Computed values

[HSE06 hybrid DFT] Na6P4O10·4H2O (P-1): theoretical least direct gap = 4.98 eV
[r2SCAN+rVV10] (21-30) hexagonal Cr2VTe3 surface (P6_3/mcm): surface energy = 0.77 J/m²
[r2SCAN meta-GGA] VCr3Ni3 (I4mm): volume = 12.0 Å³ per atom
[HSE06 hybrid DFT] cryolite-type sodium hexafluoroferrate: theoretical least direct gap = 5.39 eV
[r2SCAN+rVV10] hexagonal ordered NiSe0.5S0.5 (P-6m2): density = 6.37 g/cm³, energy above competing phases = 8 meV/atom, cohesive energy = 4.32 eV/atom
[r2SCAN+U] Cu3ZnBeO5 (Cm): volume = 10.0 Å³ per atom
[r2SCAN meta-GGA] rhombohedral LuGa3O6 (R-3m): volume = 11.1 Å³ per atom
[r2SCAN meta-GGA] ScIrB2 (Pnma), no spin: density = 9.47 g/cm³, cohesive energy = 6.76 eV/atom, states at Fermi level = 0.116 per eV per atom
[r2SCAN meta-GGA] orthorhombic La2TiO5 (Cmc2_1): formation energy = -3.59 eV per atom
[r2SCAN meta-GGA] hexagonal Ta7Si (P6_3/mmc): formation energy = -0.06 eV per atom
[r2SCAN+rVV10] orthorhombic silicon monosulfide (Cmcm): magnetic moment = 0.00 μB per atom
[r2SCAN+rVV10] tetragonal Sn2(PO4)F (P4/nmm): formation energy = -1.88 eV per atom
[r2SCAN+rVV10] Al2SeF4 (Fmmm): formation energy = -3.08 eV per atom
[r2SCAN meta-GGA] monoclinic Li3Mg2Hf2O6N (C2/m): volume = 10.0 Å³ per atom
[r2SCAN+rVV10] hexagonal Zn3ZrS5 (P6_3/mmc): density = 3.89 g/cm³, energy above competing phases = 175 meV/atom, cohesive energy = 4.01 eV/atom, states at Fermi level = 0.15 per eV per atom
[r2SCAN+U] monoclinic Cr2GeO5 (C2/c): largest atomic moment = 2.33 μB, magnetisation = 0.00 T, lead of parallel spins over the best other order = -44 meV per magnetic atom
[G₀W₀@r2SCAN, before the exciton] trigonal Rb3YNb2O8 (P-3m1): theoretical band gap by G0W0, before the exciton = 6.89 eV
[r2SCAN meta-GGA] tetragonal NbPt3Si (P4/nmm): formation energy = -0.76 eV per atom
[r2SCAN+rVV10] orthorhombic AgCu2SbO4 (Amm2): formation energy = -0.87 eV per atom
[r2SCAN meta-GGA] monoclinic CaTh2Sc (P2_1/m): formation energy = 0.07 eV per atom
[r2SCAN meta-GGA] Co5Ni (P-3m1), (11-20) surface: surface energy = 2.44 J/m²
[r2SCAN meta-GGA] rhombohedral hafnium nitride (R-3m): formation energy = -1.88 eV per atom; vs measured: HfN (Fm-3m): formation enthalpy -374 kJ/mol (298 K)
[r2SCAN meta-GGA] triclinic Al2O2(O2) (P-1): volume = 8.8 Å³ per atom; vs measured: Al2O2(O2) (Pnma): volume 9.87 Å³/atom (diffraction)
[r2SCAN meta-GGA] Ge2ReO6 (P-31m): largest atomic moment = 1.49 μB, magnetisation = 0.00 T, lead of parallel spins over the best other order = -33 meV per magnetic atom